Task: estimate the G₀W₀@HSE06 result for anti-Ruddlesden-Popper Ca4Sb2O.
Answer: min. E_g^dir (G0W0, HSE06 start) 2.41 eV and minimum direct gap minus fundamental gap (G0W0 on HSE06) 0.23 eV

Task: estimate the G₀W₀@HSE06 result for RbAg2I3 in Cmcm.
Answer: min. E_g^dir (G0W0, HSE06 start) 4.01 eV and minimum direct gap minus fundamental gap (G0W0 on HSE06) 0.00 eV

Q: What does G₀W₀@HSE06 give for ordered Ga0.75Al0.25N in Pm?
A: The min. E_g^dir (G0W0, HSE06 start) is 4.43 eV and the minimum direct gap minus fundamental gap (G0W0 on HSE06) is 0.00 eV.
In the lab, Ga0.75Al0.25N (alloy, P63mc) shows a band gap of 3.95 eV (film, 106 nm, 300 K, spectroscopic ellipsometry).

Q: What does G₀W₀@HSE06 give for chalcopyrite copper gallium telluride in I-42d?
A: The min. E_g^dir (G0W0, HSE06 start) is 1.48 eV and the minimum direct gap minus fundamental gap (G0W0 on HSE06) is 0.00 eV.
Experimentally, it has a band gap of 1.23 eV (chalcopyrite).

Task: estimate the G₀W₀@HSE06 result for MgBe2Se3 in Fdd2 (start: HSE06).
Answer: min. E_g^dir (G0W0, HSE06 start) 4.55 eV and minimum direct gap minus fundamental gap (G0W0 on HSE06) 0.00 eV

Task: estimate the G₀W₀@HSE06 result for HgZn2Se3 in Cc.
Answer: min. E_g^dir (G0W0, HSE06 start) 1.77 eV and minimum direct gap minus fundamental gap (G0W0 on HSE06) 0.00 eV

Task: estimate the G₀W₀@HSE06 result for Zn4SeS3 in R3m.
Answer: min. E_g^dir (G0W0, HSE06 start) 3.37 eV and minimum direct gap minus fundamental gap (G0W0 on HSE06) 0.00 eV

Task: estimate the G₀W₀@HSE06 result for ordered Ga0.5Al0.5Sb in R3m.
Answer: min. E_g^dir (G0W0, HSE06 start) 1.25 eV and minimum direct gap minus fundamental gap (G0W0 on HSE06) 0.00 eV

Task: estimate the G₀W₀@HSE06 result for ordered Mg0.5Hg0.5Se in Pmn21.
Answer: min. E_g^dir (G0W0, HSE06 start) 1.79 eV and minimum direct gap minus fundamental gap (G0W0 on HSE06) 0.03 eV

Q: What does G₀W₀@HSE06 give for tin tungstate in Pnna?
A: The min. E_g^dir (G0W0, HSE06 start) is 2.80 eV and the minimum direct gap minus fundamental gap (G0W0 on HSE06) is 0.03 eV.
Measurements on SnWO4 (β, P213) find an optical gap of 2.91 eV (powder, microcubes).

Q: What does G₀W₀@HSE06 give for GaAl2N3 in Cm?
A: The min. E_g^dir (G0W0, HSE06 start) is 5.54 eV and the minimum direct gap minus fundamental gap (G0W0 on HSE06) is 0.00 eV.
In experiments on GaAl2N3 (alloy, P63mc), the band gap is 4.87 eV (film, optical transmittance and reflectance).

Q: What does G₀W₀@HSE06 give for Ba3PbCl8 in Pm?
A: The min. E_g^dir (G0W0, HSE06 start) is 6.64 eV and the minimum direct gap minus fundamental gap (G0W0 on HSE06) is 0.18 eV.